Formula  Space group  Case  Method  Remark  Average volume per atom [Å3/atom]  measured
AuCuY2  Fm-3m  -  r2SCAN meta-GGA  -  22.0  -
HfCaO3  Cmcm  -  r²SCAN+D3(BJ)  -  12.3  -
SnCdPb2Se4  P2/m  -  DFT (PBEsol)  -  26.3  -
wurtzite MnTe  P63mc  -  DFT-LDA  not the ground state  29.9  MnTe (P63/mmc): volume = 24.89 Å³/atom (diffraction)
CoTa4Si  I422  uniaxial strain ε = -0.8% along [110]  PET-OMat-S (machine-learned potential)  -  15.9  -
Pd2RbCs3Te4  C2  at 4 GPa  DFT-LDA  -  31.1  -
Mg2Be2SeTe3  R3m  -  HSE06 hybrid DFT  -  26.0  -
GaIn2AsSb2  Cm  -  PET-OMat-S (machine-learned potential)  -  25.2  -
AlIn4P4As  Imm2  biaxial ε∥ = +3%, (010) plane  PET-OMAD-S (machine-learned potential)  -  25.9  -
MnFeO3  R-3  -  HSE06 hybrid DFT  -  10.0  -
ZnIr3  P4/mmm  -  rev-vdW-DF2  -  14.2  -
Be5Ti  P6/mmm  -  DFT (PBEsol)  -  9.3  -
NbAlO4  Cmmm  -  r2SCAN meta-GGA  -  10.3  -
AlCuPtRu  F-43m  -  HISS  -  13.2  -
ZrSiC2  P3m1  biaxial ε∥ = -1.2%, (0001) plane  DFT (PBEsol)  -  13.0  -
Al2W5TiC4  P3m1  -  r²SCAN+rVV10  -  12.3  -